Calculated properties

r2SCAN shifted to the HSE06 gap predicts that CsNaSnF6 (cesium sodium tin fluoride) (#60) has a n∞ of 1.43, a high-frequency dielectric constant ε∞ of 2.04, a real refractive index (589 nm) of 1.44, a Δn (long-wavelength limit) of 0.003, a Δn(589 nm) of 0.003 and an Abbe number of 89.
r2SCAN+rVV10 shifted to the HSE06 gap gives TlNdMgCl6 (P-31c) a n∞ of 1.77, a high-frequency dielectric constant ε∞ of 3.14, a real refractive index (589 nm) of 1.81, a Δn (long-wavelength limit) of 0.018, a Δn(589 nm) of 0.019 and an Abbe number of 32.
r2SCAN+rVV10 shifted to the HSE06 gap predicts that Mo2MnSe4S2 (#9) has a n∞ of 3.62, a high-frequency dielectric constant ε∞ of 13.1, a real refractive index (589 nm) of 4.34, a Δn (long-wavelength limit) of 0.577, a Δn(589 nm) of 1.576 and an energy at which direct absorption first reaches 1 per micrometre of 1.16 eV.
r2SCAN+rVV10 shifted to the HSE06 gap gives TiCs2IBr5 (#107) a n∞ of 2.08, a high-frequency dielectric constant ε∞ of 4.31, a real refractive index (589 nm) of 2.36, a Δn (long-wavelength limit) of 0.050, a Δn(589 nm) of 0.176 and an energy at which direct absorption first reaches 1 per micrometre of 2.22 eV.
r2SCAN+rVV10 shifted to the HSE06 gap gives Rb4La3USe8 (rubidium lanthanum uranium selenide) (#166) a n∞ of 2.26, a high-frequency dielectric constant ε∞ of 5.09, a real refractive index (589 nm) of 2.16, a Δn (long-wavelength limit) of 0.176, a Δn(589 nm) of 0.031 and an energy at which direct absorption first reaches 1 per micrometre of 1.33 eV.
r2SCAN+rVV10 shifted to the HSE06 gap predicts that CsNaTe (cesium sodium telluride) (#129) has a n∞ of 2.06, a high-frequency dielectric constant ε∞ of 4.23, a real refractive index (589 nm) of 2.19, a Δn (long-wavelength limit) of 0.012, a Δn(589 nm) of 0.011 and an Abbe number of 9.9.
r2SCAN+rVV10 shifted to the HSE06 gap predicts that BiSnS2Cl (C2/m) has a n∞ of 3.26, a high-frequency dielectric constant ε∞ of 10.6, a real refractive index (589 nm) of 3.84, a Δn (long-wavelength limit) of 0.566, a Δn(589 nm) of 0.950 and an energy at which direct absorption first reaches 1 per micrometre of 1.40 eV.
r2SCAN shifted to the HSE06 gap with spin–orbit coupling predicts that NaLiTl2I4 (sodium lithium thallium iodide) (#10) has a n∞ of 2.23, a high-frequency dielectric constant ε∞ of 4.97, a real refractive index (589 nm) of 2.38, a Δn (long-wavelength limit) of 0.120, a Δn(589 nm) of 0.158 and an energy at which direct absorption first reaches 1 per micrometre of 3.18 eV.
r2SCAN+rVV10 shifted to the HSE06 gap gives C13H19ClGeN2 (#2) a n∞ of 1.90, a high-frequency dielectric constant ε∞ of 3.63, a real refractive index (589 nm) of 2.06, a Δn (long-wavelength limit) of 0.430, a Δn(589 nm) of 0.637 and an Abbe number of 5.4.
r2SCAN+rVV10 shifted to the HSE06 gap gives Zr2SeS3 (Pmn21) a n∞ of 2.94, a high-frequency dielectric constant ε∞ of 8.66, a real refractive index (589 nm) of 3.74, a Δn (long-wavelength limit) of 0.499, a Δn(589 nm) of 1.097 and an energy at which direct absorption first reaches 1 per micrometre of 2.09 eV.
r2SCAN+rVV10 shifted to the HSE06 gap gives Sr4N2AtBr (#166) a n∞ of 2.23, a high-frequency dielectric constant ε∞ of 4.97, a real refractive index (589 nm) of 2.38, a Δn (long-wavelength limit) of 0.040, a Δn(589 nm) of 0.043 and an Abbe number of 8.9.
r2SCAN+rVV10 shifted to the HSE06 gap gives RbCuCdSe2 (Cmme) a n∞ of 2.26, a high-frequency dielectric constant ε∞ of 5.12, a real refractive index (589 nm) of 2.39, a Δn (long-wavelength limit) of 0.014, a Δn(589 nm) of 0.021 and an Abbe number of 13.
r2SCAN+U shifted to the HSE06 gap predicts that NiGeO3 (#51) has a n∞ of 1.91, a high-frequency dielectric constant ε∞ of 3.66, a real refractive index (589 nm) of 1.95, a Δn (long-wavelength limit) of 0.045, a Δn(589 nm) of 0.040 and an Abbe number of 30.
r2SCAN shifted to the HSE06 gap gives LiBaYO3 (Cmcm) a n∞ of 1.89, a high-frequency dielectric constant ε∞ of 3.58, a real refractive index (589 nm) of 1.92, a Δn (long-wavelength limit) of 0.044, a Δn(589 nm) of 0.047 and an Abbe number of 41.
r2SCAN shifted to the HSE06 gap gives NdTaO4 (C2/c) a n∞ of 2.03, a high-frequency dielectric constant ε∞ of 4.13, a real refractive index (589 nm) of 2.07, a Δn (long-wavelength limit) of 0.077, a Δn(589 nm) of 0.083 and an Abbe number of 43. Experimentally, NdTaO4 (C2/c) has an electronic permittivity of 4.57 (M-type fergusonite, I2/a, ceramic, 300 K, infrared reflectivity fit).
r2SCAN shifted to the HSE06 gap gives LuBi3O6 (lutetium bismuth oxide) (#148) a n∞ of 2.26, a high-frequency dielectric constant ε∞ of 5.13, a real refractive index (589 nm) of 2.36, a Δn (long-wavelength limit) of 0.066, a Δn(589 nm) of 0.097 and an Abbe number of 17.